Crystal & Space group & Case & Theory & Remark & Result & experiment \\
\hline
monoclinic Sr5Se3STe & Cm & - & HSE06 & - & calculated band gap 2.94 eV & - \\
hexagonal SrMgAl4 & P6/mmm & +2% uniaxial strain along [11-20] & r2SCAN & doubtful: the k-mesh, or the interpolation on it, may be too coarse & cell volume per atom 22.6 Å³ per atom & - \\
tetragonal VIr2Rh & P4/mmm & -2% biaxial strain in the (110) plane & optB88-vdW & without LO-TO splitting & highest-frequency Γ mode without LO–TO splitting 234 1/cm & - \\
tetragonal NiZn2Si & I-4m2 & - & PET-OMat-S (machine-learned potential) & - & bulk modulus 115 GPa & - \\
orthorhombic YNiIn2 & Cmcm & - & HISS & - & cell volume per atom 20.4 Å³ per atom & volume 20.52 Å³/atom (diffraction) \\
BaLa2O2 & I4/mmm & - & HSE06 & - & wavenumber of the lowest-lying optical phonon at the Brillouin zone centre (negative if imaginary) 15.87 1/cm & - \\
cubic Pd7Ga & Fm-3m & on the lattice of Pd7Sn & PBEsol & - & electron-phonon resistivity at 300 K 22.7 μΩ-cm & - \\
rhombohedral Al7P5As2 & R3m & - & AK13 & - & reciprocal of the direction-averaged inverse hole effective mass 0.525 m0 & - \\